We ran GGA-PBEsol on Fe2Pt3Ni3 (P4mm) and found that its V/N is 13 Å³/atom.

When ordered In0.4Ga0.6P (R3m) is calculated with GFN1-xTB (tight binding), the c44 is 28.97 GPa, the VRH Poisson's ratio is 0.297, the Vickers hardness (empirical model) is 4.998 GPa, the longitudinal sound velocity vl (polycrystalline) is 5.255 km s⁻¹, the transverse elastic wave velocity in the polycrystal is 2.821 km s⁻¹ and the elastic-constant Debye temperature TD is 326.5 K.

When CdSnSi2O7 (C2) is calculated with SevenNet-0 (machine-learned potential), the polycrystalline shear modulus in the Voigt-Reuss-Hill approximation is 56.29 GPa, the Young's modulus E in the Hill approximation is 149.3 GPa, the VRH Poisson's ratio is 0.326, the longitudinal sound velocity vl (polycrystalline) is 6.704 km s⁻¹, the transverse elastic wave velocity in the polycrystal is 3.403 km s⁻¹ and the elastic-constant Debye temperature TD is 490.6 K.

We ran SevenNet-l3i5 (machine-learned potential) on BaK3 (Fm-3m) and found that its lowest ω_opt(Γ) (< 0 if imaginary) is 66.31 cm^-1.

We ran AM05 on InTe (indium monotelluride) (Fm-3m) (remark: without LO-TO splitting) and found that its highest optical phonon frequency at Γ is 85 cm^-1.

When ordered Na2S0.5Se0.5 (P4/mmm) (ε_biax = +2% in the (001) plane, all other strains zero) is calculated with r2SCAN+D3(BJ), the theoretical energy band gap is 2.8 eV.

We ran r2SCAN+rVV10 on AlBNP (P3m1) (at the lattice parameters of GaBNP) and found that its average nearest-neighbor distance is 2.031 angstrom and its Al-site bond length averaged over the 9 nearest neighbours is 2.603 angstrom.

When ordered Sn0.25Ge0.75Se (Cm) is calculated with PET-OMat-S (machine-learned potential) (remark: doubtful: it includes the strain energy of another functional's geometry), the ΔE relative to the Pm configuration is -3.648 meV atom⁻¹.

When ordered In0.5Al1.5O3 (R3) (ε_biax = +3% in the (11-20) plane, all other strains zero) is calculated with GGA-PBEsol, the theoretical minimum direct band gap is 3.278 eV.

We ran GGA-PBEsol on PtNiCu3 (R3m) (ε_biax = +3% in the (0001) plane, all other strains zero) and found that its net magnetization is 0.1 μB per atom.

When a freestanding sheet of ordered InSe0.5S0.5 is calculated with r2SCAN+D3(BJ) (remark: doubtful), the IP is 6.5 eV.

When LiTlMn4O10 (Pm) is calculated with PBE+U, the V/N is 13 Å³/atom.

We ran HSE06 hybrid DFT on a freestanding sheet of BiSbSe2Te and found that its IP is 6.1 eV.

When CoCu2 (I4/mmm) (+1% biaxial strain in the (110) plane) is calculated with MEAM (force field), the V/N is 12 Å³/atom.

We ran r2SCAN meta-GGA on Si7C9 (Pmm2) (remark: doubtful: it includes the strain energy of another functional's geometry) and found that its formation energy from the elements is 0.8 eV atom⁻¹.

When Ba4Bi3 (I-43d) (under biaxial strain of +1.5% in the (111) plane) is calculated with TPSS (remark: doubtful), the mean density of states in a window of roughly ±0.4 eV centred on EF is 0.633 states/eV per atom.

When ordered Zn0.5Cd0.5In2Se4 (C2) is calculated with r2SCAN meta-GGA, the formation energy from the elements is -0.7 eV atom⁻¹.

When Ta5CrC6 (C2/m) is calculated with PET-OMat-S (machine-learned potential), the polycrystalline shear modulus in the Voigt-Reuss-Hill approximation is 160.3 GPa, the Young's modulus E in the Hill approximation is 409.3 GPa, the VRH Poisson's ratio is 0.277, the longitudinal sound velocity vl (polycrystalline) is 6.318 km s⁻¹, the transverse elastic wave velocity in the polycrystal is 3.510 km s⁻¹ and the elastic-constant Debye temperature TD is 524.2 K.

We ran MACE-MPA-0 (machine-learned potential) on B2AlAsSb2 (P3m1) and found that its lowest ω_opt(Γ) (< 0 if imaginary) is 66.42 cm^-1.

We ran HSE03 on ordered In0.5Ga0.5N (I-42d) and found that its theoretical energy band gap is 1.2 eV. Experiment gives In0.5Ga0.5N (alloy, wurtzite, P63mc) a band gap of 1.75 eV (film, 295 K, optical absorption).

When ordered In0.5Sc0.25Al0.25N (I-4) is calculated with r2SCAN meta-GGA, the theoretical energy band gap is 2.1 eV.

When CdZnSe2 (P63mc) (+1.5% biaxial strain in the (0001) plane) is calculated with vdW-DF-C09, the hole effective mass (harmonic mean over directions) is 0.216 m0.

When NbMn2 (P63/mmc) is calculated with TPSS, the net magnetization is 0.4 μB per atom.

We ran GGA-PBEsol on Fe5PtNi4 (P4/mmm) ([100]–[001] shear strain: +5.4%) and found that its net magnetization is 1.6 μB per atom.

We ran MACE-MPA-0 (machine-learned potential) on Ta3TiC4 (Cmmm) and found that its V/N is 11 Å³/atom.

When NiMoP2 (P63/mmc) ([0001] axis strained uniaxially by +1.2%) is calculated with GGA-PBE, the a-axis length is 3.337 angstrom, the cell length c is 11.30 angstrom, the density is 6.598 g/cc, the average nearest-neighbor distance is 2.352 angstrom, the shortest P nearest-neighbour distance is 2.312 angstrom and the maximum distance from P to its first-shell neighbors is 2.472 angstrom.

We ran GGA-PBEsol on ordered Sn0.5Ge0.25Si0.25 (P3m1) (under biaxial strain of -0.75% in the (0001) plane) and found that its energy relative to the unstrained structure is 1.306 meV atom⁻¹ and its average in-plane normal stress (+ tensile, − compressive) is -1.035 GPa.

When CsRbZrCl6 (F-43m) ([110] axis strained uniaxially by +0.8%) is calculated with GGA-PBE, the theoretical energy band gap is 3.7 eV.

When AsGa4AlN6 (P3m1) is calculated with PET-MAD-S 1.6 (machine-learned potential), the formation energy from the elements is -0.5 eV atom⁻¹.

When Na2PbCuBr6 (Fm-3m) is calculated with r2SCAN meta-GGA (remark: doubtful), the mean density of states in a window of roughly ±0.2 eV centred on EF is 0.188 states/eV per atom.

We ran PET-OMAD-S (machine-learned potential) on HfNbN2 (I41/amd) (remark: without LO-TO splitting) and found that its highest optical phonon frequency at Γ is 563 cm^-1.

We ran r2SCAN meta-GGA on HfZrTaNb2N5 (Imm2) ([001]–[100] shear strain: +1.2%) and found that its theoretical energy band gap is 0.0 eV.